In experiments on unstrained Bi2Te2S (R-3m), the band gap is 0.22 eV (polycrystal, from the Seebeck coefficient against temperature). Within HSE06, tetradymite (Bi<sub>2</sub>Te<sub>2</sub>S) (-1% uniaxial strain parallel to [11-20]) is found to have a calculated VBM–CBM gap of 0.78 eV.
Within HSE06, In4SnSb (space group P4mm) is found to have a calculated VBM–CBM gap of 0.00 eV.
MgCd4Te5 (space group I-4) was studied in DSH, where its calculated VBM–CBM gap equals 2.22 eV.
Within vdW-DF-cx, YAgSSe (space group Cmm2) (+1.5% uniaxial strain parallel to [010]) is found to have a calculated VBM–CBM gap of 0.91 eV.
Within HSE06, ordered SnZnSe<sub>0.5</sub>Te<sub>1.5</sub> (space group R3m) is found to have a calculated VBM–CBM gap of 0.00 eV.
Within HSEsol, Ca<sub>3</sub>RhC<sub>4</sub> (space group C2/m) is found to have a calculated VBM–CBM gap of 0.00 eV.
Within HSE06, AlIn<sub>3</sub>Ga<sub>2</sub>As<sub>2</sub>P<sub>4</sub> (space group C2) is found to have a calculated VBM–CBM gap of 1.62 eV.
Experimentally, unstrained SiO2 (phase not stated) has a band gap of 9.0 eV (indirect). Within GW (G₀W₀@HSE06), low cristobalite (SiO<sub>2</sub>) ((001)-plane biaxial strain: +1%) is found to have a calculated VBM–CBM gap of 9.10 eV.
When unstrained PtSi (B31, Pnma) is measured, the band gap is 0 eV (a metal, no gap). Within HISS, orthorhombic PtSi (space group Pnma) ((100)-plane biaxial strain: +3%) is found to have a calculated VBM–CBM gap of 0.00 eV.
Within DD-RSH-CAM, SrCaMgTeO<sub>6</sub> (space group Cm) is found to have a calculated VBM–CBM gap of 6.60 eV.
CuAuCdSiTe4 (space group I-4) was studied in PBEsol+D3(BJ), where its calculated VBM–CBM gap equals 0.15 eV.
Within HSE06, ordered Rb<sub>2</sub>Se<sub>0.5</sub>Te<sub>0.5</sub> (space group P4/mmm) (same cell size and shape as K<sub>4</sub>SeTe) is found to have a calculated VBM–CBM gap of 2.88 eV.
Within SCAN, Ti<sub>2</sub>Cd (space group I4/mmm) is found to have a calculated VBM–CBM gap of 0.00 eV.
Within r²SCAN, Mg2CoSn (space group P63/mmc) (-2% uniaxial strain along [11-20]) is found to have a calculated VBM–CBM gap of 0.00 eV.
GeSi4C5 (space group P3m1) (on the lattice of SnSi4C5) was studied in TPSSh, where its calculated VBM–CBM gap equals 2.11 eV.
Within TASK, CaCuN (space group P42/mmc) is found to have a calculated VBM–CBM gap of 0.69 eV.
Within LDA+SOC, MoAu<sub>3</sub> (space group R-3m) (same cell size and shape as MoPd<sub>3</sub>) is found to have a calculated VBM–CBM gap of 0.00 eV.
Within HSE06, TiNbCN (space group P-3m1) (on the lattice of TiMoCN) is found to have a calculated VBM–CBM gap of 0.00 eV.
When unstrained AlN (2H, P63mc) is measured, the band gap is 6.2 eV (direct). wurtzite AlN (space group P63mc) (-2.4% biaxial strain in the (10-10) plane) was studied in PBEsol+D3(BJ), where its calculated VBM–CBM gap equals 4.33 eV.
As measured, unstrained LiO (P63/mmc) has an optical gap of 3.0 eV (powder, 295 K, UV/Vis diffuse reflectance). Within LDA, hexagonal LiO (space group P6<sub>3</sub>/mmc) (+4.5% shear, axes [0001] and [11-20]) is found to have a calculated VBM–CBM gap of 2.20 eV.
In the lab, SnTe (Fm-3m) shows a band gap of 0.3 eV (0 K). Within LC-ωPBE, SnTe (space group P6<sub>3</sub>/mmc) (remark: doubtful) is found to have a calculated VBM–CBM gap of 4.25 eV.
InAl<sub>2</sub>PAs<sub>2</sub> (space group Imm2) was studied in GLLB-SC, where its calculated VBM–CBM gap equals 2.63 eV.
SrMg<sub>2</sub>As<sub>2</sub> (space group C2/m) was studied in HSE12, where its calculated VBM–CBM gap equals 2.16 eV.
MgGeAs<sub>2</sub>O<sub>8</sub> (space group C2/m) was studied in HSE06, where its calculated VBM–CBM gap equals 3.96 eV.